With r2SCAN+rVV10, we obtain for La3AlCl3 (space group Pm-3m) a volume of 30.6 Å³ per atom.
With r2SCAN, we obtain for CdSiP2 (space group I-42d) a volume of 21.2 Å³ per atom.
With r2SCAN+rVV10, we obtain for TeSe4 (space group Cc) a volume of 32.2 Å³ per atom.
Calculations on Rb2BaOsO6 (space group R-3) with r2SCAN yield a volume of 17.6 Å³ per atom.
Calculations on CaSn(BO3)2 (space group R-3) with r2SCAN+rVV10 yield a volume of 10.9 Å³ per atom. Measurements on CaSn(BO3)2 (R-3) find a volume of 10.96 Å³/atom (diffraction).
Calculations on La4H (space group P-43m) (nonmagnetic calculation) with r2SCAN yield a volume of 32.3 Å³ per atom.
With HSE06, we obtain for BaSr7Bi16O48 (space group P-31m) a volume of 16.1 Å³ per atom.
With r2SCAN+rVV10, we obtain for beta-NaVO3 (space group Pnma) a volume of 13.2 Å³ per atom. As measured, it has a volume of 13.85 Å³/atom (diffraction).
Calculations on Ho4Pd10In21 (space group C2/m) with r2SCAN yield a volume of 20.9 Å³ per atom.
Calculations on BaAg2SnS4 (space group P3121) with r2SCAN yield a volume of 26.1 Å³ per atom. In the lab, BaAg2SnS4 (I222) shows a volume of 24.78 Å³/atom (diffraction).
Calculations on Gd2CoAl4Ge2 (space group I4/mmm) with r2SCAN yield a volume of 18.5 Å³ per atom.
With r2SCAN, we obtain for Ta2Cr2C3 (space group R-3m) (nonmagnetic calculation) a volume of 10.7 Å³ per atom.
With r2SCANh, we obtain for Pb8Zr7MoO24 (space group Pm-3m) a volume of 14.1 Å³ per atom.
Calculations on Pt3GaB (space group R32) with r2SCAN yield a volume of 14.7 Å³ per atom.
Calculations on ordered Cu2Sn0.5Ge0.5 (space group Cmcm) with r2SCAN yield a volume of 14.4 Å³ per atom.
With r2SCAN, we obtain for FeZn (space group P4/mmm) a volume of 12.5 Å³ per atom.
With r2SCAN+rVV10, we obtain for Ga4SnSb2Te (space group I-4) a volume of 29.0 Å³ per atom.
With r2SCAN+rVV10, we obtain for Ni2VTe3 (space group P21/m) a volume of 22.0 Å³ per atom.
Calculations on Zr4CuO2 (space group Cmcm) with r2SCAN yield a volume of 15.2 Å³ per atom.
Calculations on Na2Cu3O6 (space group C2/m) with r2SCAN yield a volume of 11.7 Å³ per atom.
Calculations on MgGa2Se4 (space group I-4) with r2SCAN+rVV10 yield a volume of 25.1 Å³ per atom.
With r2SCAN, we obtain for Sc3IrO (space group Cmcm) a volume of 16.1 Å³ per atom.
Calculations on ThTa2O7 (space group Imma) with r2SCAN yield a volume of 13.8 Å³ per atom.
With r2SCAN, we obtain for Hf2NbMn3 (space group Amm2) a volume of 16.9 Å³ per atom.
With r2SCAN+rVV10, we obtain for CdGeSbP (space group Cc) a volume of 26.3 Å³ per atom.
Calculations on ScNbNi2Sn2 (space group I-42d) with r2SCAN+rVV10 yield a volume of 18.0 Å³ per atom.
With r2SCAN+rVV10, we obtain for double perovskite Sr2CaUO6 a volume of 15.1 Å³ per atom.
Calculations on Ca2LaIr (space group Pnma) with r2SCAN yield a volume of 30.8 Å³ per atom.
Calculations on Tl2WO4 (space group P-3m1) with r2SCAN yield a volume of 20.0 Å³ per atom.
With r2SCAN, we obtain for quadruple perovskite NaMn7O12 (space group Im-3) a volume of 9.7 Å³ per atom.
With r2SCAN, we obtain for YMg3Ru (space group Pnma) a volume of 22.1 Å³ per atom.
Calculations on chalcopyrite NaPN2 with r2SCAN yield a volume of 10.7 Å³ per atom. Experiment gives it a volume of 10.78 Å³/atom (diffraction).